* tetragonal BeMgSe₂ (No. 115): r2SCAN+rVV10 crystallographic density Dx 3.73 g/cm3, E_compound − E_competing phases 89 meV per atom, cohesive energy (E_coh) 3.90 eV/atom
* tetragonal AgLaSe₂ (No. 113): AMSET without the carriers' screening of phonons (r2SCAN's bands fitted to HSE06's, with spin-orbit coupling) μh (AMSET, 600 K) 9 cm²/(V s), p-type PF_max (AMSET, 600 K) 4.8 μW/(cm K²), S (AMSET, p = 10¹⁹ cm⁻³, T = 600 K) 343 μV K⁻¹, figure of merit zT at 600 K and optimal hole doping, using an assumed value of κl 0.18, AMSET hole mobility along the second-best axis at 600 K 7 cm²/(V s), Fröhlich scattering rate for holes in the pristine material at 600 K 276.3 per ps
* rhombohedral Cd₂LaNaS₂Te₂ (No. 166): r2SCAN+rVV10 compression modulus 40 GPa
* MoTe3O9 (P31c), (10-10) surface: PBEsol surface energy σ 0.42 J m⁻²
* hexagonal calcium telluride (No. 194): r2SCAN, of the electrons alone, at long wavelengths double refraction 0.213, RI 2.132
* KUS3 (Pnma): HSEsol calculated E_gap 1.82 eV
* monoclinic Cu₂MgS₂Se₂Si (No. 5): r²SCAN V/N 20.2 A^3/atom
* ScAlO3 (C2/m): r²SCAN high-frequency dielectric constant ε∞ (r2SCAN) 3.51
* Li3MgHf8Zr4N16 (Fmm2): r²SCAN minimum plasma energy over polarizations 3.20 eV, ωp,mid/ωp,max (principal values) 0.90, planar-surface αs 54 %, luminous transmittance in daylight (10 nm film) 83 %, −ε1/ε2 at 633 nm 0.00, reflectance at 633 nm 33 %
* Sc13Os3Te8 (P-4n2): r2SCAN+rVV10 crystallographic density Dx 6.22 g/cm3, E_compound − E_competing phases -15 meV per atom, cohesive energy (E_coh) 5.28 eV/atom, DOS at the Fermi level 0.46 per eV per atom
* Cr3(P2O7)2 (P-1): harmonic phonons (r2SCAN+U, with PBEsol+U's Born charges) r2SCAN+U frequency of the lowest zone-center optical mode (imaginary reported as negative) 92 cm-1, r²SCAN+U mean phonon frequency ⟨ω⟩ 522 cm-1, E_ZPE (r²SCAN+U) 97.1 meV per atom, highest r2SCAN+U phonon frequency 1305 cm-1
* n = 3 Ruddlesden-Popper Ca₄O₁₀Ti₃: r²SCAN optical permittivity ε_opt 5.07, frequency of the lowest-lying optic mode at the zone centre 46 cm-1, maximum phonon frequency ω_max at Γ (with NAC) 808 cm-1, average polar-mode frequency ⟨ω⟩ 69 cm-1
* monoclinic Ba₂GaNO₂ (No. 15): r²SCAN calculated smallest direct band-gap energy Eg,dir 2.78 eV
* trigonal O₉Te₃W (No. 159): r2SCAN+rVV10 pressure derivative of the average refractive index (dn/dP) 21.10 10⁻³ per GPa, stress-optical constant C_max 7.96 per TPa, maximum acousto-optical figure of merit n⁶p²/(ρv³) for longitudinal sound waves 35.50 10⁻¹⁵ s³/kg, max. Brillouin FOM (n⁷p²/ρv) 685.5 10⁻⁹ m² s/kg
* monoclinic La₃O₃Sb (No. 15): HSE06 calculated smallest direct band-gap energy Eg,dir 0.36 eV
* rhombohedral BrI₆Li₇ (No. 146): HSE06 calculated smallest direct band-gap energy Eg,dir 5.39 eV
* orthorhombic gallium antimonate (No. 65), temperature: 300: HSE06 highest principal lattice thermal conductivity at 300 K from the Peierls–Boltzmann equation with the HSE06 hybrid functional 44.88 W/(m·K), direction-averaged LTC in the isotopically pure limit at 300 K (phonon BTE at the HSE06 level) 33.23 W/(m·K), four-phonon scattering fraction for heat-carrying phonons at 300 K (BTE, HSE06) 4.9 %, phonon MFP at 50% of cumulative κL at 300 K from the HSE06 Boltzmann transport equation 60.9 nm, HSE06 lattice thermal conductivity in the a direction at 300 K from the phonon BTE 17.73 W/(m·K), BTE-calculated LTC along the b axis at 300 K using HSE06 35.87 W/(m·K)
* HfSnO4 (C2/c): r²SCAN net spin moment 0.00 μB per atom
* orthorhombic indium monosulfide (No. 58): r²SCAN V/N 27.4 A^3/atom [measured: volume = 23.29 Å³/atom (diffraction)]
* trigonal O₅Rb₃Re (No. 147): r²SCAN crystallographic density Dx 4.20 g/cm3, E_compound − E_competing phases 53 meV per atom, cohesive energy (E_coh) 4.58 eV/atom
* orthorhombic NbO₄W (No. 65): r²SCAN reflectance contrast between polarisations at 633 nm 62 points
* AuGaO2 (R-3m): r²SCAN net spin moment 0.00 μB per atom
* monoclinic BiF₆NaRb₂ (No. 12): r²SCAN V/N 18.1 A^3/atom [measured: BiF6NaRb2 (Fm-3m): volume = 18.24 Å³/atom (diffraction)]
* tetragonal Al₂MgP₄Sn (No. 82), temperature: 300, grain: 20: Boltzmann equation in r2SCAN BTE-calculated mean phonon thermal conductivity κph at 300 K using the r²SCAN functional 24.77 W/(m·K), lowest directional κL at 300 K (r2SCAN, phonon BTE) 22.36 W/(m·K), ratio of largest to smallest principal lattice thermal conductivity at 300 K from the phonon Boltzmann equation at the r²SCAN level 1.16, mean relative phonon linewidth at 300 K (BTE, r2SCAN) 0.48 %, wave-like tunneling fraction of the lattice thermal conductivity at 300 K from the Boltzmann transport equation with r2SCAN 0.36 %, r²SCAN κl,avg at T = 300 K and grain size d = 20 nm 4.4 W/(m·K)
* tetragonal Ag₈Al₄La (No. 139): Meep, on r2SCAN wire-grid polarisation extinction ratio for 365 nm light 23.1 dB, wire-grid polarizer transmittance at 365 nm 65 %
* monoclinic GaO₃Sc (No. 12): r²SCAN ΔEf -2.97 eV/atom
* rhombohedral BiFeO3 (R3c): r2SCAN+U+rVV10, with HSE06's ε∞ static εr 44.3 [measured: static permittivity = 100 (approximate value, epsilon33)]
* In6Se7 (P21/m): r2SCAN+rVV10 ΔEf -0.65 eV/atom
* Cu12Ti4SiO16 (I23): HSE06 calculated smallest direct band-gap energy Eg,dir 3.60 eV, crystallographic density Dx 3.18 g/cm3, E_compound − E_competing phases 85 meV per atom
* monoclinic Cs₂MgSnTe₄ (No. 15): r2SCAN+rVV10 shear modulus 6 GPa, Young's modulus 16 GPa
* orthorhombic Br₂MnPbS (No. 62): r2SCAN+U+rVV10 net spin moment 0.00 μB per atom
* rhombohedral Bi₂Ir₃SSe (No. 160): r²SCAN net spin moment 0.00 μB per atom